Simulation summary

At the r2SCAN+rVV10 level, YNi2(110) on top of SiB3(010) shows a minimum atom–atom distance between film and substrate of 2.02 Å.
At the r2SCAN+rVV10 level, Cu3Al(001) on top of LiCl(100) shows a minimum atom–atom distance between film and substrate of 2.61 Å and an interface dipole barrier of 0.685 eV.
According to G0W0 with spin-orbit coupling, α-PbO2-type stannic oxide (#60) has a calculated bandgap of 3.60 eV. Experimentally, SnO2 (Pbcn) has a band gap of 3.74 eV (film, optical transmission).
According to r2SCAN+rVV10, Al(111) on top of BaF2(111), lattice match 2 has a minimum atom–atom distance between film and substrate of 1.88 Å and an interface dipole barrier of 1.82 eV.
At the r2SCAN with HSE06 band edges level, amorphous ZrO2 with a W metal gate (remark: a learned potential made the glass; doubtful) shows a φ_Bp of 3.86 eV.
According to r2SCAN+rVV10, CuS2(100) on top of Ba2OTe(001) has a minimum atom–atom distance between film and substrate of 3.29 Å and an interface dipole barrier of 1.09 eV.
At the PBEsol level, L12 trititanium aluminide (#221) shows a volume of 16.1 A^3/atom. Experimentally, Ti3Al (P63/mmc) has a volume of 16.72 Å³/atom (300 K, diffraction).
At the r2SCAN level, Nb3SnP2 (#187) shows a modulus of elasticity in shear of 83 GPa and a modulus of elasticity in tension of 214 GPa.
At the r2SCAN+rVV10 level, Cmcm HfGe2(010) on F-43m BN(110) shows a minimum atom–atom distance between film and substrate of 2.18 Å and an interface dipole barrier of -0.963 eV.
According to r2SCAN+rVV10 with HSE06 band edges, a PtSe2(0001) contact to La2O2S(01-11) (remark: this method failed a lab check: a barrier's change between two metals on one substrate) has a φ_Bn of 2.82 eV and a φ_Bp of 1.26 eV.
According to r2SCAN, amorphous BYO3 on GaN (remark: a learned potential made the glass) has a density of the dielectric of 3.87 g/cm3 and an ion-clamped dielectric constant of the insulator of 3.10.
At the r2SCAN+rVV10 level, Pd(100) on top of BaZrO3(100) shows a minimum atom–atom distance between film and substrate of 2.17 Å and an interface dipole barrier of 1.16 eV.
According to HSE06 with r2SCAN's spin-orbit shift, a WTeSe/ZrS2 van der Waals heterostructure has a calculated bandgap of ZrS2 of 1.98 eV and a calculated bandgap of WTeSe of 1.49 eV.
According to r2SCAN+rVV10, I4/mmm CaO2(001) on I-42d CuInSe2(110) has a separation work of 0.321 J/m², a minimum atom–atom distance between film and substrate of 2.20 Å and an interface dipole barrier of -0.860 eV.
According to r2SCAN+rVV10 with HSE06 band edges, Cu3TaS4(110) covered by LiBr(110), lattice match 2 has a valence band offset of LiBr with respect to Cu3TaS4 of -1.94 eV and a conduction band offset of LiBr with respect to Cu3TaS4 of 1.35 eV.
According to r2SCAN+rVV10, Pnma Co2Si(101) on P42/mnm SnO2(110) has a minimum atom–atom distance between film and substrate of 1.81 Å and an interface dipole barrier of -1.20 eV.
According to HSE06 + SOC, the junction between InGaAs (In fraction 0.875) and Al0.625Ga0.375As0.5625Sb0.4375 on a (001) In0.375Al0.625As substrate has a conduction band offset of Al0.625Ga0.375As0.5625Sb0.4375 with respect to In0.875Ga0.125As of 1.14 eV, a valence band offset of In0.875Ga0.125As with respect to Al0.625Ga0.375As0.5625Sb0.4375 of 0.0108 eV, a calculated bandgap of In0.875Ga0.125As of 0.376 eV and a calculated bandgap of Al0.625Ga0.375As0.5625Sb0.4375 of 1.52 eV.
According to r2SCAN, the (110) surface of Li2ZnBe3B2O8 (#81) has a surface energy of 1.11 J/m².
At the r2SCAN+rVV10 level, TiC(100) on top of Li3Sb(110), lattice match 2 shows a minimum atom–atom distance between film and substrate of 2.09 Å and an interface dipole barrier of 1.08 eV.
At the r2SCAN+rVV10 with HSE06 band edges level, a ScPt3(100) contact to cubic CuI(100) (remark: this method failed a lab check: a barrier's change between two metals on one substrate) shows a φ_Bn of 2.01 eV and a φ_Bp of 0.549 eV.
At the HSE06 + SOC level, the junction between Si and SiGe (Ge fraction 0.0625) on a (001) Si0.75Ge0.25 substrate shows a conduction band offset of Si0.9375Ge0.0625 with respect to Si of 0.0465 eV, a valence band offset of Si with respect to Si0.9375Ge0.0625 of -0.0297 eV, a calculated bandgap of Si of 0.961 eV and a calculated bandgap of Si0.9375Ge0.0625 of 0.978 eV.
At the r2SCAN+rVV10 level, ZnWO4(110) on top of ZnP2(001) shows a separation work of 0.646 J/m², a minimum atom–atom distance between film and substrate of 1.98 Å and an interface dipole barrier of 1.12 eV.
At the r2SCAN+rVV10 with HSE06 band edges level, Cmcm DyCl3(010) on F-43m CdS(110) (remark: 4f levels left out) shows a valence band offset of DyCl3 with respect to CdS of -1.96 eV and a conduction band offset of DyCl3 with respect to CdS of 0.716 eV.
At the r2SCAN+rVV10 level, Ia-3 Sc2O3(110) on F-43m BeTe(110) shows a separation work of 0.673 J/m², a minimum atom–atom distance between film and substrate of 1.49 Å and an interface dipole barrier of -1.36 eV.
At the r2SCAN+rVV10 with HSE06 band edges level, BaTe(100) covered by BaS(100) shows a valence band offset of BaS with respect to BaTe of -0.870 eV and a conduction band offset of BaS with respect to BaTe of 0.152 eV.
According to r2SCAN+rVV10 with HSE06 band edges, trigonal La2O3(0001) covered by Tm2O3(110) (remark: 4f levels left out) has a valence band offset of Tm2O3 with respect to La2O3 of -0.232 eV and a conduction band offset of Tm2O3 with respect to La2O3 of 0.139 eV.
At the r2SCAN level, DyAl2Si (#63) shows a theoretical density of 5.46 g/cm3, an energy relative to the most stable decomposition products of 126 meV atom⁻¹ and an electronic density of states at the Fermi level N(E_F) of 0.38 per eV per atom.
At the r2SCAN+rVV10 with HSE06 band edges level, CdP2(010) covered by ZnO(10-10), lattice match 4 shows a valence band offset of ZnO with respect to CdP2 of -2.46 eV and a conduction band offset of ZnO with respect to CdP2 of -2.06 eV.
According to r2SCAN+rVV10, R-3m PtCoO2(0001) on R-3c Al2O3(0001) has a minimum atom–atom distance between film and substrate of 2.34 Å and an interface dipole barrier of 2.83 eV.
According to r2SCAN, zinc-blende cobalt mononitride has a modulus of elasticity in shear of 56 GPa and a modulus of elasticity in tension of 152 GPa.
At the r2SCAN+rVV10 with HSE06 band edges level, a PtSeTe/MoSe2 van der Waals heterostructure shows a conduction band offset of PtSeTe with respect to MoSe2 of 0.0712 eV.
According to r2SCAN+rVV10, Al(111) on top of monoclinic HfO2(10-1), lattice match 2 has a minimum atom–atom distance between film and substrate of 1.80 Å and an interface dipole barrier of 0.734 eV.